First-principles data

At the DFT-HSE06 level, cubic perovskite PbSnO3 (Pm-3m) shows a calculated direct band gap of 3.210 eV. As measured, PbSnO3 (Fd-3m) has a band gap of 2.8 eV (powder, UV-vis diffuse reflectance).

According to GLLB-SC, Ga3AlN4 (Cm) (uniaxially strained by -2.4% along [001]) has a calculated direct band gap of 3.875 eV. Measurements on Ga3AlN4 (alloy, P63mc) find a band gap of 3.95 eV (film, 106 nm, 300 K, spectroscopic ellipsometry).

According to HSE06@PBE, Na2SiO3 (Cmc2_1) (-1% (010) biaxial strain) has a calculated direct band gap of 6.040 eV.

At the HSE06@PBE level, ZnGeN2 (P21/c) shows a calculated direct band gap of 3.013 eV. When ZnGeN2 (Pna21) is measured, the band gap is 3.4 eV (direct).

At the PBE0 level, BiTeCl (P63mc) shows a calculated direct band gap of 2.399 eV. In experiments on BiTeCl (P63mc), the band gap is 0.77 eV (an absorption edge that doping may raise slightly, at 5 K, by infrared transmission, on thin flakes).

At the DFT-HSE06 level, PbFCl (P6_3/mmc) shows a calculated direct band gap of 4.628 eV. Measurements on PbFCl (P4/nmm) find an optical gap of 4.59 eV (single crystal, transmission edge).

At the GW (G0W0 from PBE) level, cubic K2TeCl6 (Fm-3m) shows a calculated direct band gap of 4.336 eV.

According to DFT-HSE06, ZrSe2 (P4_2/nmc) has a calculated direct band gap of 1.218 eV. In experiments on ZrSe2 (P-3m1), the smallest direct gap is 1.61 eV.

According to DFT-PBE, SnPbSTe (R3m) has a calculated direct band gap of 0.193 eV.

At the HSE06@PBE level, cubic InP (F-43m) shows a calculated direct band gap of 1.118 eV. When it is measured, the band gap is 1.34 eV (zincblende, 300 K, direct).

According to mBJ, tetragonal PbTiO3 (P4mm) (-1% biaxial strain in the (110) plane) has a calculated direct band gap of 2.969 eV.

At the HSE06@PBE level, W2SeTe3 (P-3m1) (4 GPa) (remark: doubtful: the step to a band edge, which was taken from another method's bands, may not hold here) shows a calculated direct band gap of 1.232 eV.

According to DFT-PBEsol, Li2SbNbO6 (R-3) (-2% uniaxial strain along [11-20]) has a calculated direct band gap of 3.338 eV.

According to DFT-PBE, LiCaAlF6 (LiCAF) (+1% (0001) biaxial strain) has a calculated direct band gap of 7.620 eV. When unstrained LiCaAlF6 (P-31c) is measured, the optical gap is 10.7 eV (optical absorption edge).

At the DFT (LDA) level, InGaN2 (P3m1) (+0.75% (0001) biaxial strain) shows a calculated direct band gap of 0.449 eV. Measurements on In0.5Ga0.5N (alloy, wurtzite, P63mc) find a band gap of 1.75 eV (film, 295 K, optical absorption).

At the PBE+D3 level, KI (P6_3/mmc) (1 GPa) shows a calculated direct band gap of 3.902 eV. Experiment gives KI (rocksalt, Fm-3m) at ambient pressure a band gap of 6.2 eV.

At the LAK level, YbNb2O6 (P4/mmm) (remark: 4f levels left out) shows a calculated direct band gap of 2.571 eV.

At the GW (G0W0 from LDA) level, zinc-blende BP (F-43m) shows a calculated direct band gap of 4.271 eV. When BP (F-43m) is measured, the smallest direct gap is 4.25 eV (film, photo- and electroreflectance).

At the DFT-HSE06 level, Cd2SeTe (P-4m2) shows a calculated direct band gap of 0.988 eV.

According to DFT (LDA), InPO4 (Pnma) (uniaxially strained by -1.2% along [010]) has a calculated direct band gap of 3.122 eV.

According to rev-vdW-DF2, Sc2Ge2Te5 (P-3m1) has a calculated direct band gap of 0.781 eV.

According to DFT-HSE06, FePI (Pmn2_1) (fixed FeAsI cell) has a calculated direct band gap of 1.492 eV.

At the HSE06@PBE level, a sheet of PtSe2 (+4% uniaxial strain in its plane, at right angles to a shortest lattice vector, other dimensions held) shows a calculated direct band gap of 1.828 eV.

According to WC, KNaSbNbO6 (Pmmm) has a calculated direct band gap of 2.002 eV.

According to DFT-PBE, Nowotny–Juza LiZnP (+2% (001) biaxial strain) has a calculated direct band gap of 1.280 eV.

At the DFT (LDA) level, Hf5SiN8 (I-4) (at 8 GPa) shows a calculated direct band gap of 1.707 eV.

According to DFT-HSE06, ScInSi2O7 (C2) has a calculated direct band gap of 5.478 eV.

At the GW (G0W0 from PBE) level, AlBN2 (P3m1) (10 GPa) shows a calculated direct band gap of 6.601 eV.

At the HSE06@PBE level, MgZnSe2 (Cm) (-1.6% (100) biaxial strain) shows a calculated direct band gap of 2.993 eV.

At the DFT-HSE06 level, LiGaO2 (P6_3/mmc) shows a calculated direct band gap of 4.702 eV. Experiment gives LiGaO2 (Pna21) a band gap of 5.6 eV (powder, optical band gap).

According to HSE06@PBE, Mg4SeTe3 (P3m1) has a calculated direct band gap of 2.702 eV.

At the GW (G0W0 from PBEsol) level, InSc3O6 (Pm) shows a calculated direct band gap of 4.172 eV.